DFT results

Ag₅Zr₃ [P4/mmm]
functional: PET-MAD-S 1.6 (machine-learned potential)
remark: doubtful: it relaxed to a cell whose proportions differ from the given one's by over 8%
ΔE_f: -0.01 eV per atom

La2YNi2B2N3 [I4/mmm], (100) surface, 5.5 Å film
functional: DFT (PBEsol)
surface energy γ: 1.80 J/m2

ordered W₀.₅Mo₀.₅Ge₂ [Cmmm], (0 1 0) surface, 16.4 Å film
functional: DFT (PBEsol)
surface energy γ: 1.79 J/m2

InRh₂Sn [I4/mmm]
functional: MACE-MPA-0 (machine-learned potential)
remark: doubtful: it relaxed to a cell whose proportions differ from the given one's by over 8%
lowest Γ-point phonon frequency excluding acoustic modes (imaginary reported as negative): 109.5 cm⁻¹

HfS₃TeZr [Pm]
functional: HSE06+D3
calculated band gap E_g: 0.48 eV

CaTaN2 [R-3m]
functional: DFT (PBEsol)
remark: without LO-TO splitting
highest optical phonon frequency at Γ: 622 cm⁻¹

OsRh₈Ru [P2/m]
functional: DFT (r2SCAN)
ρ: 13.48 g/cm³
average nearest-neighbor distance: 2.668 Å
cell parameter a: 4.651 Å
cell length b: 2.685 Å
lattice constant c: 11.10 Å
lattice parameter β (conventional cell): 98.05 °

Ga₂LaLuO₆ [R32]
functional: r2SCAN+D3(BJ)-ATM
ΔE_f: -2.94 eV per atom

Sc4Pb3Ge5 [Cm]
functional: PET-MAD-S 1.6 (machine-learned potential)
atomic volume: 21.3 A^3/atom

CoSi₂Zr₃ [Pnma], (0 0 1) surface, 10.3 Å film
functional: HSEsol
density of electronic states g(E) within roughly 0.2 eV on either side of the Fermi level: 0.564 states/eV per atom

NaSr2RuO6 [P21/c], neutral Ru vacancy, 40-atom cell
functional: DFT (r2SCAN)
cell spin magnetic moment: 4 μ_B

BaO₃Zr [Imma], Bi(Zr), 1 in 8
functional: HISS
calculated electronic gap between occupied and empty levels: 0.000 eV

MnTe₆Ti₂ [C2/m]
functional: rVV10
ΔE_f: -0.47 eV per atom

IrNi₅Pt₄ [P4/mmm], Pd(Pt) (site 2 of 2), 12.5% Pd
functional: PBEsol+DMFT
largest local d moment surviving at long times in the paramagnet: 0.337 μ_B
max. instantaneous d moment: 1.075 μ_B

Bi₂Se₃ [P2₁/m], (1 0 0) surface, 14.4 Å film
functional: hybrid DFT (HSE06)
average nearest-neighbor distance: 2.783 Å
z_max − z_min of the slab's atomic positions: 13.66 Å
shortest interatomic contact: 2.699 Å

InLaOSe₂ [P4/nmm], (1 0 0) surface, 8.2 Å film
functional: DFT (PBEsol)
surface energy γ: 0.49 J/m2

Ac₂BiLi₄Rb₂Sb₃ [Cm]
functional: hybrid DFT (HSE06)
mean bond length at the Bi site for 3-fold coordination: 2.830 Å
mean bond length at the Sb site for 3-fold coordination: 2.802 Å

KNbO₃ [Amm2], neutral Cᵢ, 30-atom cell, from the pure elements
functional: DFT (r2SCAN)
energy of formation: 4.95 eV

NiRh₂Ta [P4/mmm], neutral Hᵢ, 32-atom cell, from the pure elements
functional: DFT (PBEsol)
energy of formation: -0.28 eV

As₂Co₂CuO₈ [P-1], (0 0 1) surface, 18.7 Å film
functional: r2SCAN+rVV10
maximum local spin moment: 2.634 μ_B

Ca₄GeNb₄Sn₃ [Amm2]
functional: vdW-DF2
remark: doubtful: it includes the strain energy of another functional's geometry
ΔE_f: -0.26 eV per atom

CoGeNi, (10-10) slab, about 11 Å thick (on the ordered crystal's own axes)
functional: BEEF-vdW
remark: doubtful
magnetization M: 0.17 μ_B/atom

KZnSb [P63/mmc], (11-20) surface, 6.7 Å film
functional: GAM
E_vac − E_CBM: 3.11 eV

Ni2InTe [Pbcm], (100) surface, 7.9 Å film
functional: DFT (LDA)
remark: doubtful
density of electronic states g(E) within roughly 0.2 eV on either side of the Fermi level: 0.686 states/eV per atom

ordered Ga₀.₅Al₀.₅Sb [C222]
functional: DFT (r2SCAN)
cell parameter a: 3.171 Å
cell length b: 7.683 Å
lattice constant c: 7.711 Å

rock-salt SY, (0 0 1) surface, 16.4 Å film
functional: DFT (PBEsol)
WF: 2.45 eV

Ba₃NaO₉Ta₂ [P-3m1], N(O) (next to 2 Ta), 1 in 18
functional: DFT (PBEsol)
cell parameter a: 5.876 Å
lattice constant c: 7.255 Å
average distance from the impurity site to the 2 nearest atoms: 2.170 Å
per-atom volume change ΔV/V_0: 1.198 %

NiRb₂S₂ [Immm]
functional: DFT (r2SCAN)
ΔE_f: -1.01 eV per atom

MnPd₂Pt [P4/mmm], neutral V(Pt), 32-atom cell
functional: DFT (PBEsol)
mean radial displacement of the defect's first coordination shell (positive outward): -0.033 Å
maximum host-atom displacement: 0.040 Å

GaMgPdRh [F-43m], neutral Ga(Pd), 32-atom cell
functional: HISS
density of electronic states g(E) within roughly 0.4 eV on either side of the Fermi level: 0.340 states/eV per atom

EuGe₄In₂Ir₄ [I-42m], (1 0 0) surface, 10.4 Å film
functional: hybrid DFT (HSE06)
calculated band gap E_g: 0.00 eV
lab value: bulk EuGe4In2Ir4 (I-42m): band gap 0.26 eV (optical)

Hf3Ta2Ge3 [P63/mcm], neutral Ne interstitial, 32-atom cell
functional: DFT (r2SCAN)
density of electronic states g(E) within roughly 0.4 eV on either side of the Fermi level: 0.479 states/eV per atom